First-principles data

According to r²SCAN, TiTaNb₂W₄ in C2/m has a lattice constant a of 5.552 Å, a lattice constant b of 9.058 Å, a lattice constant c of 5.609 Å, a density of 14.39 g/cm³, a mean distance to the nearest neighbour of 2.767 Å and a β of the conventional cell of 109.9 °.
At the HSE06 level, Cs2AgBiBr6 in Fm-3m shows a lattice constant a of 11.42 Å, a density of 4.742 g/cm³ and a mean distance to the nearest neighbour of 3.089 Å. As measured, it has a = 11.29 Å (293 K, powder X-ray diffraction).
According to r²SCAN, CsRb₅Au₂Br₄ in C2/m (-0.5% (001) biaxial strain) has a lattice constant a of 8.517 Å, a lattice constant b of 14.84 Å, a lattice constant c of 8.599 Å, a density of 4.122 g/cm³, a mean distance to the nearest neighbour of 3.441 Å and a shortest distance from Rb to its first shell of neighbours of 3.418 Å.
According to PBEsol, InGeTe2 in R-3m has a lattice constant a of 4.267 Å, a lattice constant c of 20.85 Å, a density of 6.708 g/cm³, a mean distance to the nearest neighbour of 2.988 Å, a shortest distance from Te to its first shell of neighbours of 2.961 Å and a longest distance from Te to its first shell of neighbours of 3.070 Å.
According to r2SCAN+rVV10, Hf₂SnPtS₈ in P3m1 has a lattice constant a of 3.613 Å, a lattice constant c of 22.95 Å, a density of 5.935 g/cm³ and a mean distance to the nearest neighbour of 2.510 Å.
At the r²SCAN level, BeCN₂ in I-4m2 (+4.5% (001) biaxial strain) shows a lattice constant a of 3.105 Å, a lattice constant c of 8.446 Å, a density of 2.000 g/cm³, a mean distance to the nearest neighbour of 1.366 Å, a shortest distance from N to its first shell of neighbours of 1.226 Å and a longest distance from N to its first shell of neighbours of 1.226 Å.
According to r²SCAN, V2In in I4/mmm has a lattice constant a of 3.185 Å, a lattice constant c of 9.389 Å, a density of 7.558 g/cm³, a mean distance to the nearest neighbour of 2.626 Å, a shortest distance from In to its first shell of neighbours of 2.885 Å and a longest distance from In to its first shell of neighbours of 3.185 Å.
At the r²SCAN level, AuBiS₂ in R-3m (-1.5% (0001) biaxial strain) shows a lattice constant a of 4.156 Å, a lattice constant c of 22.49 Å, a density of 6.961 g/cm³, a mean distance to the nearest neighbour of 2.408 Å, a shortest distance from Bi to its first shell of neighbours of 2.818 Å and a longest distance from Bi to its first shell of neighbours of 2.818 Å.
According to r²SCAN, BaTiAs₂ in P6₃/mmc (+2.4% (0001) biaxial strain) has a lattice constant a of 4.059 Å, a lattice constant c of 14.23 Å, a density of 5.479 g/cm³, a mean distance to the nearest neighbour of 2.827 Å, a shortest distance from As to its first shell of neighbours of 2.689 Å and a longest distance from As to its first shell of neighbours of 2.689 Å.
According to r²SCAN, K2ThCu2S4 in C2/m has a lattice constant a of 14.53 Å, a lattice constant b of 4.013 Å, a lattice constant c of 7.617 Å, a density of 4.505 g/cm³, a mean distance to the nearest neighbour of 2.594 Å and a β of the conventional cell of 110.2 °. Experimentally, K2ThCu2S4 (C2/m) has a = 14.522, b = 4.026, c = 7.566 Å (on the paper's own axes).
At the HSE06 level, BaAg₂O₂ in I4₁/amd shows a lattice constant a of 5.930 Å, a lattice constant c of 10.72 Å, a density of 6.786 g/cm³ and a mean distance to the nearest neighbour of 2.173 Å.
According to HSE06, Cd₃Zn₃S₂Te₄ in Cm (+1% (001) biaxial strain) has a lattice constant a of 22.79 Å, a lattice constant b of 4.357 Å, a lattice constant c of 7.042 Å, a density of 5.263 g/cm³, a mean distance to the nearest neighbour of 2.560 Å and a shortest distance from S to its first shell of neighbours of 2.380 Å.
According to PBEsol, Ba₂SiSe₅ in Cm has a lattice constant a of 8.511 Å, a lattice constant b of 10.35 Å, a lattice constant c of 6.834 Å, a density of 4.897 g/cm³, a mean distance to the nearest neighbour of 2.533 Å and a β of the conventional cell of 128.2 °.
According to r²SCAN, Sr₄Sb₂O in I4mm (+1.2% (001) biaxial strain) has a lattice constant a of 5.034 Å, a lattice constant c of 17.19 Å, a density of 4.650 g/cm³, a mean distance to the nearest neighbour of 2.859 Å, a shortest distance from Sr to its first shell of neighbours of 2.517 Å and a longest distance from Sr to its first shell of neighbours of 3.836 Å.
At the r²SCAN level, Ca₆S₅Se in C2/m shows a lattice constant a of 7.026 Å, a lattice constant b of 12.17 Å, a lattice constant c of 7.025 Å, a density of 2.814 g/cm³, a mean distance to the nearest neighbour of 2.839 Å and a β of the conventional cell of 109.5 °.
According to r²SCAN, In₄GaAs₂Sb₃ in R3m has a lattice constant a of 4.453 Å, a lattice constant c of 54.57 Å, a density of 5.550 g/cm³ and a mean distance to the nearest neighbour of 2.686 Å.
At the PBEsol level, α-Ti (+2% [0001] uniaxial strain) shows a lattice constant a of 2.885 Å, a lattice constant c of 4.678 Å, a density of 4.716 g/cm³, a mean distance to the nearest neighbour of 2.871 Å, a shortest distance from Ti to its first shell of neighbours of 2.871 Å and a longest distance from Ti to its first shell of neighbours of 2.885 Å. When unstrained Ti (P63/mmc) is measured, a = 2.951, c = 4.679 Å and the density is 4.49 g/cm³ (given as specific gravity).
According to r²SCAN, CaBe₂As₂ in P-3m1 has a lattice constant a of 3.879 Å, a lattice constant c of 6.799 Å, a density of 3.898 g/cm³ and a mean distance to the nearest neighbour of 2.452 Å. Experimentally, CaBe2As2 (P-3m1) has a = 3.876 Å (Guinier powder X-ray diffraction).
According to r²SCAN, Rb₂CaCl₂I₂ in I4/mmm (4.5 GPa) has a lattice constant a of 5.120 Å, a lattice constant c of 17.26 Å, a density of 3.931 g/cm³, a mean distance to the nearest neighbour of 2.927 Å, a shortest distance from Ca to its first shell of neighbours of 2.560 Å and a longest distance from Ca to its first shell of neighbours of 2.560 Å.
According to r²SCAN, In2AlP3 in P-3m1 (-1% biaxial strain in the (0001) plane) has a lattice constant a of 3.744 Å, a lattice constant c of 9.364 Å, a density of 5.106 g/cm³, a mean distance to the nearest neighbour of 2.632 Å, a shortest distance from Al to its first shell of neighbours of 2.556 Å and a longest distance from Al to its first shell of neighbours of 2.556 Å.
At the r²SCAN level, C40 CrSi₂ in P6₂22 (-3.6% [0001] uniaxial strain) shows a lattice constant a of 4.404 Å, a lattice constant c of 6.089 Å, a density of 5.269 g/cm³, a mean distance to the nearest neighbour of 2.394 Å, a shortest distance from Cr to its first shell of neighbours of 2.395 Å and a longest distance from Cr to its first shell of neighbours of 2.544 Å. In the lab, unstrained CrSi2 (P6222) shows a density of 4.99 g/cm³ (298 K, X-ray density). In the lab, unstrained CrSi2 (hexagonal, P6222) shows a = 4.422, c = 6.351 Å.
According to r²SCAN, CaSn₂S₃ in P-3m1 has a lattice constant a of 4.095 Å, a lattice constant c of 10.11 Å, a density of 4.227 g/cm³ and a mean distance to the nearest neighbour of 2.886 Å.
According to r²SCAN, PtNiAl2 in Cm has a lattice constant a of 8.825 Å, a lattice constant b of 3.118 Å, a lattice constant c of 4.096 Å, a density of 9.543 g/cm³, a mean distance to the nearest neighbour of 2.515 Å and a β of the conventional cell of 108.1 °.
At the r²SCAN level, Al₆PAs₂Sb₃ in P3m1 (-0.75% (0001) biaxial strain) shows a lattice constant a of 4.124 Å, a lattice constant c of 20.66 Å, a density of 3.863 g/cm³, a mean distance to the nearest neighbour of 2.500 Å, a shortest distance from As to its first shell of neighbours of 2.466 Å and a longest distance from As to its first shell of neighbours of 2.507 Å.
According to HSE06, WSnO4 in Pnna (+0.75% biaxial strain in the (100) plane) has a lattice constant a of 5.632 Å, a lattice constant b of 11.79 Å, a lattice constant c of 5.068 Å, a density of 7.235 g/cm³, a mean distance to the nearest neighbour of 1.883 Å and a shortest distance from Sn to its first shell of neighbours of 2.191 Å. Measurements on WSnO4 (Pnna) find a = 5.627, b = 11.649, c = 4.997 Å (diffraction, on the paper's own axes).
According to r²SCAN, NiAu in R-3m has a lattice constant a of 2.816 Å, a lattice constant c of 12.65 Å, a density of 14.66 g/cm³, a mean distance to the nearest neighbour of 2.663 Å and a mean distance from Ni to its 12 nearest neighbours of 2.739 Å.
According to r²SCAN, AlHf4N4 in I4/m (at 8 GPa) has a lattice constant a of 6.910 Å, a lattice constant c of 4.465 Å, a density of 12.41 g/cm³, a mean distance to the nearest neighbour of 2.129 Å, a shortest distance from Al to its first shell of neighbours of 2.093 Å and a longest distance from Al to its first shell of neighbours of 2.093 Å.
According to HSE06, BaAg2SiS2Te2 in C2 (+2.4% biaxial strain in the (001) plane) has a lattice constant a of 10.14 Å, a lattice constant b of 8.596 Å, a lattice constant c of 7.084 Å, a density of 5.004 g/cm³, a mean distance to the nearest neighbour of 2.501 Å and a shortest distance from Si to its first shell of neighbours of 2.119 Å.
At the r²SCAN level, rutile SnO2 in P42/mnm (-1.5% uniaxial strain along [110]) shows a lattice constant a of 4.726 Å, a lattice constant c of 3.227 Å, a density of 6.943 g/cm³, a mean distance to the nearest neighbour of 2.045 Å, a shortest distance from Sn to its first shell of neighbours of 2.033 Å and a longest distance from Sn to its first shell of neighbours of 2.077 Å. In experiments on unstrained SnO2 (P42/mnm), the density is 6.95 g/cm³ (298 K). In experiments on unstrained SnO2 (rutile, P42/mnm), a = 4.736, c = 3.185 Å.
At the r2SCAN+D3(BJ) level, ZrVBr₆ in P-31m (3 GPa) shows a lattice constant a of 6.271 Å, a lattice constant c of 6.189 Å, a density of 4.896 g/cm³, a mean distance to the nearest neighbour of 2.583 Å, a shortest distance from Zr to its first shell of neighbours of 2.616 Å and a longest distance from Zr to its first shell of neighbours of 2.616 Å.
According to r²SCAN, C49 HfGe₂ has a lattice constant a of 3.786 Å, a lattice constant b of 15.04 Å, a lattice constant c of 3.752 Å, a density of 10.07 g/cm³ and a mean distance to the nearest neighbour of 2.669 Å. As measured, HfGe2 (Cmcm) has a = 3.815, b = 15.004, c = 3.78 Å (diffraction, on the paper's own axes).
According to r²SCAN, ZnAlAsS in R3m has a lattice constant a of 3.930 Å, a lattice constant c of 19.07 Å, a density of 3.893 g/cm³ and a mean distance to the nearest neighbour of 2.358 Å.